crystal; symmetry; case; method; remark; result; experiment
cubic Ni4PdMn; F-43m; -; r2SCAN; doubtful; "spin polarization near EF -71.07 %; GH 86.03 GPa; Young's modulus (Voigt–Reuss–Hill average) 222.9 GPa; single-crystal elastic constant C11 279.2 GPa; single-crystal elastic constant C12 132.5 GPa; single-crystal elastic constant C44 95.69 GPa"; -
CuAg2C3N3Se3; Cm; -; r2SCAN+D4; -; CBM effective mass 0.47 m0; -
tetragonal MnPb2O2Cl2; I4/mmm; -; r2SCAN; -; net magnetic moment μ 0.70 μB/atom; -
rhombohedral MoTi3C3N; R3m; -; HSE06; -; calculated band gap 0.00 eV; -
tetragonal CrVMoTaC2; P4mm; -2% [110] uniaxial strain; r2SCAN; -; "unit-cell parameter a 3.075 Å; lattice parameter c 7.172 Å; mass per unit volume 9.893 g cm⁻³; ⟨dNN⟩ 2.027 Å; shortest Ta nearest-neighbour distance 2.149 Å; first-shell Ta bond distance (max.) 2.199 Å"; -
monoclinic TiHf2Se4S2; C2/m; -; r2SCAN+D3(BJ); -; "unit-cell parameter a 13.53 Å; b-axis lattice constant 3.648 Å; lattice parameter c 8.890 Å; mass per unit volume 6.219 g cm⁻³; ⟨dNN⟩ 2.537 Å; cell angle beta (conventional cell) 107.2 deg"; -
monoclinic Ga2In3Sc3N8; P2/m; (010) biaxial strain, ε = +2.4%; r2SCAN+D3(BJ)+SOC; -; cell volume per atom 11.7 A^3/atom; -
rhombohedral Sc2SbSe; R-3m; -; AM05+U; -; "DOS near EF (about ±0.2 eV) 0.482 states/eV per atom; average Fermi velocity 4.851 10⁵ m/s"; -
cubic PtOs4Hf; F-43m; -; PBEsol; without LO-TO splitting; highest optical phonon frequency at Γ 267 cm-1; -
monoclinic ZnC2N2S2; C2/m; -; rVV10; -; formation energy -0.04 eV per atom; -
monoclinic Sc4S4TeSe; C2/m; -; PBEsol; -; "transverse elastic wave velocity in the polycrystal 3.024 km s⁻¹; elastic-constant Debye temperature TD 351.1 K"; -
tetragonal Ag4ScMg3; P4/mmm; -; r2SCAN; -; "phonon-limited basal-plane resistivity at room temperature 11.48 micro-ohm cm; ρc (phonon-limited, 300 K) 10.06 micro-ohm cm; electron-phonon coupling constant λ 0.297; electron MFP at room temperature 10.55 nm"; -
rhombohedral NiIr3; R-3m; -; MVS; -; calculated band gap 0.00 eV; -
orthorhombic Ta2Ba2O7; Imma; -; r2SCAN; -; "lowest Γ-point phonon frequency excluding acoustic modes (imaginary reported as negative) -35.08 cm-1; average ε∞ 4.541; orientationally averaged refractive index in the long-wavelength limit 2.131"; -
Mg3Cd2ZnTe6; P3m1; -; PBEsol; -; "harmonic average of the effective mass of holes over crystal directions 0.315 m0; GH 13.12 GPa; Young's modulus (Voigt–Reuss–Hill average) 35.43 GPa; single-crystal elastic constant C11 57.60 GPa; single-crystal elastic constant C12 31.93 GPa"; -
tetragonal In2MgSe4; I-42m; -; PBEsol; -; calculated direct band gap 0.961 eV; -
c-BN; -; (111) biaxial strain, ε = +0.5%; r2SCAN; without LO-TO splitting; highest optical phonon frequency at Γ 1041 cm-1; unstrained BN (zinc blende, F-43m): highest zone-centre phonon = 1055 cm⁻¹ (UV Raman)
tetragonal AlMgBa; I4/mmm; +2% [110] uniaxial strain; PBEsol; -; "DOS near EF (about ±0.2 eV) 0.706 states/eV per atom; elastic strain energy 1.696 meV/atom; σ_uniaxial (tensile > 0) 0.854 GPa"; -
hexagonal Rh3Ta; P63/mmc; with the lattice vectors of WRh3; SevenNet-0 (machine-learned potential); -; lowest Γ-point phonon frequency excluding acoustic modes (imaginary reported as negative) 60.52 cm-1; -
orthorhombic Al2Ga2N3P; Cmm2; -; r2SCAN; -; "transverse elastic wave velocity in the polycrystal 4.658 km s⁻¹; elastic-constant Debye temperature TD 655.5 K"; -
tetragonal NbCrBa2SO5; I4mm; -; r2SCAN; not the ground state; cell volume per atom 14.8 A^3/atom; -
pyrite-type ZnO2; -; -; r2SCAN+rVV10; -; cell volume per atom 9.5 A^3/atom; -
orthorhombic Ga2AlZn3Ir6; Immm; -; SevenNet-l3i5 (machine-learned potential); -; cell volume per atom 14.0 A^3/atom; -
orthorhombic WN; Pnma; -; PBEsol; -; "DOS near EF (about ±0.2 eV) 0.399 states/eV per atom; structural energy difference relative to the Cm form 128.1 meV/atom"; -
rhombohedral In2PAs; R3m; (0001) biaxial strain, ε = +1%; PBEsol+D3; -; cell volume per atom 27.2 A^3/atom; -
Y4InGaN6; P2/m; -; HSE06; -; calculated band gap 2.10 eV; -
LaYSn2; P4/mmm; on the lattice of LaYAl2; PBEsol; -; "DOS near EF (about ±0.2 eV) 1.309 states/eV per atom; average Fermi velocity 3.148 10⁵ m/s; unscreened plasma energy averaged over polarisation directions 4.559 eV; basal-plane Drude plasma energy ħω_p 4.575 eV; Drude plasma frequency for light polarized along c 4.526 eV; bulk resistivity × MFP, directional mean 9.246 10⁻¹⁶ Ω m²"; -
monoclinic SnPb3SSe3; Cm; -; PET-MAD-S 1.6 (machine-learned potential); -; incompressibility 39 GPa; -
tetragonal Cu2PtZr; P4/mmm; -; OFR2; -; formation energy -0.30 eV per atom; -
triclinic SnKS3; P-1; (001) biaxial strain, ε = -1.5%; PBEsol; -; lowest Γ-point phonon frequency excluding acoustic modes (imaginary reported as negative) 60.91 cm-1; -
rhombohedral TiBaO3; -; (0001) biaxial strain, ε = +1.6%; r2SCAN; -; strain component in the direction normal to (0001) -0.377 %; -
Tl2O2ClI; Pmm2; +1.2% biaxial strain in the (001) plane; HSE06+D3(BJ); -; cell volume per atom 22.7 A^3/atom; -